Computed values

OsInGa2 (space group Pmn2_1, orthorhombic) | r2SCAN+rVV10 | theoretical E_g 0.75 eV
CuI (space group Pnma) | vdW-DF3-opt2 | V/N 26.0 Å3/atom [experimental value: CuI (F-43m): volume = 29.08 Å³/atom (diffraction)]
L21 Pd2HfAl, (110) surface | r²SCAN | γ_surf 1.59 J/m^2
Sn7Ge24TcTe32 (space group R3m, rhombohedral) | r2SCAN+rVV10 | V/N 28.2 Å3/atom
Mg2RhCu3 (space group P63/mmc) | r²SCAN | K_0 117 GPa
Hf2Bi (space group C2/m, monoclinic), (001) surface | r²SCAN | γ_surf 0.66 J/m^2
CsCdThPSe2 (space group Cmc2_1, orthorhombic) | r2SCAN+rVV10 | net spin moment 0.00 μ_B/atom
Pt3Cu4Be16Ge (space group I-42m, tetragonal), H interstitial (H_{i}) | r²SCAN | E_bind (single H interstitial) -1.28 eV | partial atomic volume of a single added H atom 4.4 Å^3 | H-induced change in net cell magnetic moment (one atom added) 0.00 Bohr magnetons
chalcopyrite ZnSnAs2 | HSE | theoretical E_g 0.67 eV [experimental value: band gap = 0.7 eV (polycrystal, thermal gap from Arrhenius slope of high-temperature conductivity)]
BaAuBi (space group P6_3/mmc, hexagonal), (0001) surface | r2SCAN+rVV10 | γ_surf 0.84 J/m^2
Ba2YCu2Si2 (space group R-3m, rhombohedral) | rev-vdW-DF2 | net spin moment 0.00 μ_B/atom
GdAg7CdSn3Te4Se8 (space group P1, triclinic) | r²SCAN (remark: the magnetic order is undecided) | largest local moment 6.98 Bohr magnetons | saturation magnetisation μ_0M_s 0.12 T | E(lowest non-FM order) − E(FM) 0.0 meV per magnetic atom